formula & symmetry & system & functional & remark & result & expt. \\
\hline
HfIrGe & Pnma & - & r2SCAN & - & formation energy from the elements -0.91 eV per atom & - \\
LaThTaO6 & P-62c, hexagonal & - & r²SCAN, of the electrons alone, at long wavelengths & - & refractive index n 2.076; refractive index anisotropy (Δn) 0.017 & - \\
Sc3BSb & Pm-3m, cubic & - & PBEsol & - & ω_log 22.3 meV; λep⟨(ħω)²⟩ 194 meV² & - \\
loellingite iron diarsenide & - & - & HSE06 & - & calculated minimum direct band gap 1.74 eV & - \\
PbF2 & Amm2 & - & r2SCAN & - & static k value 67.1 & PbF2 (fluorite, Fm-3m): static permittivity 29 (single crystal, 298 K) \\
V2SnC MAX phase & - & - & r2SCAN & - & formation energy from the elements -0.39 eV per atom & - \\
SrMg4Ga & Cmcm, orthorhombic & - & r2SCAN & - & magnetization M 0.00 μ_B/atom & - \\
SrPd2P2 & I4/mmm, tetragonal & - & r2SCAN & - & bandwidth of hyperbolic dispersion 0.05 eV; CIELAB chroma C*ab 4; CIELAB L* 70; colour coordinate a* 3; b* 2; lowest plasma energy Ep over electric-field directions 4.39 eV & - \\
NaHf3P4 & R-3m, rhombohedral & - & PBEsol & - & electrical resistivity of a square nanowire 8 nm wide at room temperature 65.4 μΩ cm & - \\
Na2SnO2 (sodium stannite) & P2_1/c, monoclinic & - & r²SCAN+rVV10 & - & average volume per atom 17.0 Å3/atom & - \\
Rb4AgPbBi2 & Pma2 & - & PBEsol & - & average volume per atom 40.7 Å3/atom & - \\
InOF (indium oxide fluoride) & Pmn2_1, orthorhombic & - & HSE06 & - & calculated minimum direct band gap 3.05 eV & - \\
BaHoCu2O5 & P4/mmm, tetragonal & - & r2SCAN & - & density 7.65 g/cm3; signed distance to the hull of all other phases (positive above) 22 meV/atom; density of states at the Fermi energy 0.04 per eV per atom & - \\
RbLi2Br3 & Immm & - & HSE06 & - & calculated bandgap energy 5.51 eV & - \\
TbH3 (terbium(III) hydride) & Fm-3m, cubic & - & r2SCAN & 4f moments left out & magnetization M 0.00 μ_B/atom & - \\
SrHgSn & P6_3mc, hexagonal & - & r2SCAN & - & bandwidth of hyperbolic dispersion 0.00 eV; CIELAB chroma C*ab 5; CIELAB L* 85; colour coordinate a* -2; b* 5; lowest plasma energy Ep over electric-field directions 1.16 eV & - \\
Li2CdSiO4 & Pnma & - & r2SCAN & - & formation energy from the elements -2.39 eV per atom & - \\
SbC2H2I3 & R-3m, rhombohedral & - & r²SCAN with spin-orbit coupling & - & signed inversion gap at the r2SCAN level (positive if normal, negative if inverted) -1.02 eV & - \\
triclinic niobium trisulphide & - & - & r²SCAN+D4 & - & formation energy from the elements -0.96 eV per atom & - \\
CuTaBr3Cl3 & R3, rhombohedral & - & r²SCAN+D4 & - & magnetization M 0.00 μ_B/atom & - \\
GaSeBr & P3m1, trigonal & - & HSE06 & - & calculated bandgap energy 2.61 eV & - \\
tetragonal calcium wolframate & - & temperature: 300 & self-consistent phonons (a learned potential corrected by r²SCAN, on DFT's structure as the potential relaxed it when warm) & - & lowest static phonon frequency in the supercell at room temperature (SCPH, r2SCAN-corrected potential) 53 1/cm; SCPH static frequency of the lowest cell-doubling phonon at room temperature with an r2SCAN-corrected MLIP 53 1/cm; static-limit frequency of the softest q = 0 optical phonon at room temperature from SCPH with a machine-learned force field corrected to r²SCAN 86 1/cm; SCPH anharmonicity parameter σ at room temperature with an interatomic potential corrected to the r2SCAN level 0.19; SCPH atomic volume at room temperature using an r2SCAN-corrected potential 13.17 Å3/atom; vibrational contribution to the free energy at room temperature by SCPH with an interatomic potential corrected to the r2SCAN level 40.0 meV/atom & volume 13.04 Å³/atom (298 K, diffraction) \\
As3PS6 & P1, triclinic & - & r²SCAN+D4 & - & lowest optical phonon frequency at Γ 50 1/cm; frequency of the highest optical mode at the Γ point (LO–TO splitting included) 473 1/cm & - \\
PtSiS & P21/c & - & GW (G0W0@r²SCAN) & - & calculated bandgap energy 1.40 eV & - \\
1T-platinum disulphide & - & - & r²SCAN+D4 & - & density 7.58 g/cm3; signed distance to the hull of all other phases (positive above) -87 meV/atom & density 7.66 g/cm³ (298 K) \\
YTeI & Pmmn, orthorhombic & - & r²SCAN+rVV10 & without LO-TO splitting & highest phonon wavenumber at q = 0 (without LO–TO splitting) 185 1/cm & - \\
CsCl-type potassium hydride & Pm-3m, cubic & - & HSE06 & - & calculated bandgap energy 3.23 eV & - \\
PdHfS4 & P-3m1, trigonal & - & r²SCAN+rVV10 & - & magnetization M 0.00 μ_B/atom & - \\
thortveitite-type dizinc pyrophosphate & - & - & HSE06 & - & calculated bandgap energy 5.94 eV & - \\
Hf2C & P-3m1, trigonal & - & r2SCAN & - & density 12.41 g/cm3; signed distance to the hull of all other phases (positive above) 39 meV/atom; atomization energy per atom 7.51 eV per atom; density of states at the Fermi energy 0.57 per eV per atom & - \\
HfBH & R-3m, rhombohedral & - & rev-vdW-DF2 & - & average volume per atom 9.2 Å3/atom & - \\
zinc-blende GaAs & F-43m & temperature: 300, bands: hse06, carriers: electrons, doping: 19 & perturbation theory (r²SCAN) & - & ε∞ used in AMSET 11.6 & - \\